Simulation summary

We ran HSE06@PBE on 8H-silicon carbide (started as P63mc (form 1)) and found that its calculated smallest direct gap is 3.906 eV. In the lab, SiC (3C, F-43m) shows a smallest direct gap of 5.8 eV (X5v-X1c critical point transition, assigned with band calculation, reflectivity). When ordered YSc1.5In0.5N3 (C2/m) is calculated with PBE0, the calculated smallest direct gap is 3.181 eV. We ran PW91 on cubic CsPbBr3 (Pm-3m) (+1.6% uniaxial strain along [111]) and found that its calculated smallest direct gap is 1.709 eV. When lithium niobate (LiNbO3) (C2/m) (+1% uniaxial strain along [010], other dimensions held) is calculated with r2SCAN+rVV10, the calculated smallest direct gap is 4.013 eV. Experimentally, unstrained LiNbO3 (R3c) has a smallest direct gap of 3.9 eV (single crystal, 298 K, direct transition). When HP3-silicon disulfide (+1.6% biaxial strain in the (001) plane) is calculated with HSE06@PBE, the calculated smallest direct gap is 4.485 eV. When MgO6Sn5 (P4mm) is calculated with HSE06@PBE, the calculated smallest direct gap is 2.135 eV. We ran B3LYP on ceria (CeO2) (P42/mnm) and found that its calculated smallest direct gap is 4.061 eV. When CeO2 (cubic fluorite, Fm-3m) is measured, the smallest direct gap is 3.27 eV (powder, UV-vis absorption). We ran PBE0 on HfPtSi (F-43m) (at 16 GPa) and found that its calculated smallest direct gap is 3.599 eV. We ran LDA (VWN) on GaBNP (P-6m2) (+2.4% uniaxial strain along [11-20], other dimensions held) and found that its calculated smallest direct gap is 0.414 eV. When Al2Ga3InN6 (Cm) (+2% biaxial strain in the (001) plane) is calculated with DFT-r2SCAN, the calculated smallest direct gap is 1.989 eV. When titanium orthosilicate (TiSiO4) (P2) is calculated with r2SCAN0, the calculated smallest direct gap is 6.864 eV. When a sheet of ordered Hf0.5Zr0.5SSe is calculated with optB86b-vdW, the calculated smallest direct gap is 0.735 eV. When ClI2Na3 (P-3m1) (+3% biaxial strain in the (0001) plane, other dimensions held) is calculated with HSE06@PBE, the calculated smallest direct gap is 4.165 eV. When YScAlN3 (P3m1) (+2.4% uniaxial strain along [1-100], other dimensions held) is calculated with DFT-HSE06, the calculated smallest direct gap is 2.566 eV. We ran DFT-r2SCAN on a sheet of S4SnZr and found that its calculated smallest direct gap is 1.245 eV. We ran HSE06@PBE on silica (SiO2) (Pnma) and found that its calculated smallest direct gap is 7.455 eV. Measurements on SiO2 (P42/mnm) find an optical gap of 8.75 eV (single crystal, 290 K, optical absorption threshold). When AgAsSe2 (R-3m) (at 0.5 GPa) is calculated with DFT-r2SCAN (remark: doubtful: the gap is so narrow that the bands may be crossed or inverted), the calculated smallest direct gap is 0.951 eV. When AgAsSe2 (rocksalt (B1), Fm-3m) at ambient pressure is measured, the band gap is 0.9 eV. When SSeW (P-3m1) is calculated with vdW-DF-cx, the calculated smallest direct gap is 1.771 eV. Measurements on SSeW (alloy, P63/mmc) find an optical gap of 1.77 eV (1 layer, micro-photoluminescence peak). We ran DFT-HSE06 on titanium dioxide (TiO2) (Pa-3) (on the lattice of SnO2) and found that its calculated smallest direct gap is 2.777 eV. In experiments on unstrained TiO2 (anatase, I41/amd), the smallest direct gap is 3.98 eV (experiment quoted from earlier work). We ran DFT-PBEsol on Mg4HfZrO8 (C2/m) and found that its calculated smallest direct gap is 4.052 eV. When lithium nitrate (LiNO3) (R-3c) (+1.5% uniaxial strain along [11-20]) is calculated with mBJ, the calculated smallest direct gap is 5.229 eV. When ordered Ge0.3Si0.7 (R3m) (+1.6% biaxial strain in the (010) plane) is calculated with GW (G0W0@PBE), the calculated smallest direct gap is 1.499 eV. When magnesium silicon nitride (MgSiN2) (R3m) is calculated with DFT-r2SCAN, the calculated smallest direct gap is 1.861 eV. As measured, MgSiN2 (Pna21) has a smallest direct gap of 6.35 eV (film, optical transmittance). When CdMg2O6Zn3 (P3m1) is calculated with PBE+U, the calculated smallest direct gap is 1.873 eV. We ran DFT-HSE06 on Ti2Sn3O10 (Cmmm) and found that its calculated smallest direct gap is 3.315 eV. We ran WC on sulvanite-type copper tantalum sulfide and found that its calculated smallest direct gap is 2.303 eV. When LiBiO3 (R-3c) is calculated with rSCAN, the calculated smallest direct gap is 1.032 eV. Experimentally, LiBiO3 (Pccn) has an optical gap of 1.7 eV (diffuse reflectance). When calcium titanate (CaTiO3) (P4mm) is calculated with HSEsol, the calculated smallest direct gap is 4.363 eV. Experiment gives CaTiO3 (orthorhombic perovskite, Pnma) a smallest direct gap of 3.5 eV (Gamma-Gamma, approximate). We ran GW (G0W0@PBE) on hexagonal molybdenum ditelluride and found that its calculated smallest direct gap is 1.298 eV. In experiments on it, the smallest direct gap is 1.06 eV (roughly, as the A exciton's energy, at an unstated temperature, by spectroscopic ellipsometry, on exfoliated multilayer flakes). When ordered Zn0.5Cd0.25Hg0.25S (P-42m) is calculated with DFT-PBE, the calculated smallest direct gap is 0.853 eV. We ran DFT-r2SCAN on a sheet of ordered Hf0.5Ti0.5SSe (-0.8% biaxial strain in its plane) and found that its calculated smallest direct gap is 0.309 eV. When alumina (Al2O3) (R3m) (+2.4% uniaxial strain along [0001], other dimensions held) is calculated with HSE06@PBE, the calculated smallest direct gap is 5.847 eV. Experimentally, unstrained Al2O3 (R-3c) has a band gap of 8.8 eV.